Computed values

crystal & symmetry & measured & method & result \\
\hline
La$_{2}$RhIrGe$_{2}$ & Pmc2$_{1}$ & - & DFT-r2SCAN & volume-normalized absorption cross section of a small nanosphere in water (400–700 nm) 16 μm²/μm³; volume-normalized absorption cross section of a small nanosphere in water (700–1350 nm) 6.8 μm²/μm³ \\
RbAg$_{2}$AsO$_{4}$ & I$\bar{4}$2m & - & DFT-r2SCAN & heat of formation -1.14 eV atom⁻¹ \\
V2Te3 & P21/m & - & DFT-r2SCAN & cell volume per atom 25.1 Å³/atom \\
LiCrO$_{3}$F & C2/m & - & DFT-HSE06 & calculated band gap 4.25 eV \\
CsRb$_{2}$AlSb$_{2}$ & Ibam & - & r2SCAN+rVV10 & electron effective mass 0.22 m0 \\
GaSn$_{2}$Sb & I$\bar{4}$2d & - & r2SCAN+rVV10 & Fermi-level DOS projected onto Ga 4s orbitals (per eV per Ga atom) 0.00; Fermi-level DOS projected onto Ga 4p orbitals (per eV per Ga atom) 0.008; Fermi-level DOS projected onto Sn 5s orbitals (per eV per Sn atom) 0.00; Fermi-level DOS projected onto Sn 5p orbitals (per eV per Sn atom) 0.006; Fermi-level DOS projected onto Sb 5s orbitals (per eV per Sb atom) 0.00; Fermi-level DOS projected onto Sb 5p orbitals (per eV per Sb atom) 0.009 \\
ordered Cd$_{0.25}$Zn$_{0.75}$O & P3m1 & Cd0.25Zn0.75O (alloy, P63mc): band gap 2.46 eV (film, near-band-edge luminescence) & DFT-HSE06 & calculated E$_{g}$ (direct) 1.70 eV; bandgap calculated with spin–orbit coupling (SOC) 1.69 eV \\
pyrochlore-type scandium disilicate & - & - & r2SCAN shifted to the HSE06 gap & optical absorption edge at 10 μm⁻¹ (direct transitions only) 6.38 eV; direct absorption coefficient at 589 nm 0.00 per μm; ideal solar cell efficiency for a 0.5 μm thick absorber with direct absorption only 0.0 % \\
Nb3RhIr2 & P4/mmm & - & DFT-r2SCAN & mean Bader basin volume V$_{Bader}$ of Nb 13.0 Å³; mean Bader basin volume V$_{Bader}$ of Rh 17.8 Å³; mean Bader basin volume V$_{Bader}$ of Ir 19.0 Å³ \\
C$_{19}$H$_{12}$O$_{2}$S$_{2}$ & C2/c & - & r2SCAN+rVV10 & electron effective mass 3.50 m0 \\
Rb2AgPuCl6 & I4/m & - & r2SCAN+U & convex hull distance ΔE$_{hull}$ 28 meV atom⁻¹; density 4.01 g cm⁻³ \\
Ag$_{5}$Ga & C2/m & - & DFT-r2SCAN & reflectance at a wavelength of 450 nm 71 %; reflectance at a wavelength of 550 nm 77 %; reflectance at a wavelength of 633 nm 83 %; reflectance at a wavelength of 650 nm 84 % \\